Calculated properties

Ga2CO (P-6m2, #187) by DFT (PBE) -> density of states within about 0.2 eV of the Fermi level 0.098 states/eV per atom
Cd5S3Se2 (R3m) by revTPSS -> hole mass (harmonic mean over directions) 0.270 m_e
MnFe2Al (I4/mmm, #139), (100) in-plane biaxial strain of +1.5%, no out-of-plane cell relaxation by SevenNet-l3i5 (machine-learned potential) -> highest zone-centre vibration of the computed cell 388.8 cm⁻¹, energy relative to the unstrained cell 6.536 meV/atom, mean in-plane stress, positive in tension 5.822 GPa
HfZr3O8 (Amm2, #38), (001) plane strained biaxially by -2% by DFT (PBE) -> lattice constant a 3.536 Å, lattice constant b 7.072 Å, lattice constant c 10.62 Å, density 7.257 g/cm³, mean distance to the nearest neighbour 2.052 Å, shortest distance from Zr to its first shell of neighbours 2.050 Å
NbAg3 (Pm-3m) by DFT-LDA -> volume 17 Å³ per atom
YGa2InN4 (I-4m2, #119), fixed YSc2InN4 cell by DFT (PBEsol) -> mean distance to the nearest neighbour 2.167 Å, mean distance from the Ga site to its 6 nearest neighbours 2.252 Å
monoclinic indium germanate, [001] axis strained uniaxially by -2.4% by DFT (PBEsol) -> lattice constant a 6.696 Å, lattice constant b 8.962 Å, lattice constant c 4.841 Å, density 5.691 g/cm³, mean distance to the nearest neighbour 1.820 Å, shortest distance from In to its first shell of neighbours 2.128 Å; vs lab value: In2Ge2O7 (C2/m): a = 6.647, b = 8.773, c = 4.918 Å (300 K, X-ray diffraction, on the paper's own axes)
YSc4N5 (C2/m), -4.5% biaxial strain in the (010) plane, other dimensions held by DFT (PBE) -> energy relative to the unstrained cell 81.66 meV/atom, mean in-plane stress, positive in tension -26.10 GPa